With ωB97X, we obtain for NaPSn (P3m1, trigonal) a calculated energy band gap of 5.35 eV. As measured, NaPSn (P63mc) has a band gap of 0.95 eV (powder, diffuse reflectance). Calculations on ordered CdS0.5Te0.5 (P-4m2, tetragonal) (uniaxial strain ∥ [100]: +3.6%, transverse dimensions constant) with GLLB-SC yield a calculated energy band gap of 1.08 eV. With hybrid DFT (HSE06), we obtain for Al2Rh2Y (Fmmm, orthorhombic) a calculated energy band gap of 0.00 eV. With hybrid DFT (HSE06), we obtain for Ag4Se4Ti (I-42m, tetragonal) a calculated energy band gap of 2.08 eV. With DFT (PBEsol), we obtain for Mg4Se2SnTe3 (R3m, rhombohedral) (ε_biax = +1% in the (0001) plane) a calculated energy band gap of 0.00 eV. With DFT (PBEsol), we obtain for SiSrY (P4/nmm, tetragonal) a calculated energy band gap of 0.00 eV. With r2SCAN+rVV10, we obtain for B2Mn3Pt (Fmm2, orthorhombic) a calculated energy band gap of 0.00 eV. Calculations on Au2InGaO4 (Pmma) with r2SCANh (remark: doubtful) yield a calculated energy band gap of 0.85 eV. With HSE12s+SOC, we obtain for Al2LaRh3 (P6/mmm, hexagonal) a calculated energy band gap of 0.00 eV. With hybrid DFT (HSE06), we obtain for IrNiW2 (P4/mmm, tetragonal) a calculated energy band gap of 0.00 eV. With hybrid DFT (HSE06), we obtain for ordered In0.5Ga0.5P (Cmmm, orthorhombic) (at 1.5 gigapascals) a calculated energy band gap of 1.83 eV. As measured, In0.5Ga0.5P (alloy, F-43m) at ambient pressure has a band gap of 1.9 eV (298 K, direct, disordered, lattice-matched to GaAs, spectroscopic ellipsometry). Calculations on C2Sr (C2/m, monoclinic) (in the unit cell of CaC2) with evGW0@PBEsol yield a calculated energy band gap of 3.56 eV. Calculations on BaGaZn (P4/nmm, tetragonal) with vdW-DF-C09 yield a calculated energy band gap of 0.00 eV. Calculations on Bi2CdSi (I-42d, tetragonal) (uniaxial strain ∥ [100]: -1%) with hybrid DFT (HSE06) yield a calculated energy band gap of 0.00 eV. With hybrid DFT (HSE06), we obtain for GeI2Sr4Te (P2/m, monoclinic) (uniaxial strain ∥ [100]: +1.5%) a calculated energy band gap of 0.71 eV. With B3PW91, we obtain for tetragonal OPb (ε_biax = +1.5% in the (110) plane) a calculated energy band gap of 2.47 eV. When unstrained OPb (litharge (α, tetragonal), P4/nmm) is measured, the band gap is 1.9 eV. With DFT (r2SCAN), we obtain for S2Ti (I4/m, tetragonal) a calculated energy band gap of 0.52 eV. When S2Ti (P-3m1) is measured, the band gap is 0.2 eV (approximate, degenerate semiconductor). With DD-r2SCANH, we obtain for AuI2Tl (C2/m, monoclinic) (uniaxial strain ∥ [001]: -1%) a calculated energy band gap of 2.91 eV. Calculations on NiAg4Sn (C2/m) with DFT (LDA) yield a calculated energy band gap of 0.00 eV. With LAK, we obtain for FeLaO6Sr2 (Fm-3m, cubic) (remark: not the ground state) a calculated energy band gap of 1.20 eV. With DFT (r2SCAN), we obtain for Mg6AgGa2 (P-62m) a calculated energy band gap of 0.00 eV. Calculations on Hf3In (Pm-3n, cubic) (in the unit cell of Ta3In) with DFT (PBEsol) yield a calculated energy band gap of 0.00 eV. Calculations on B4Fe2Ni4PdPt (Amm2, orthorhombic) with hybrid DFT (HSE06) yield a calculated energy band gap of 0.00 eV. With DFT (r2SCAN), we obtain for AsCdPt5 (P4/mmm, tetragonal) a calculated energy band gap of 0.00 eV.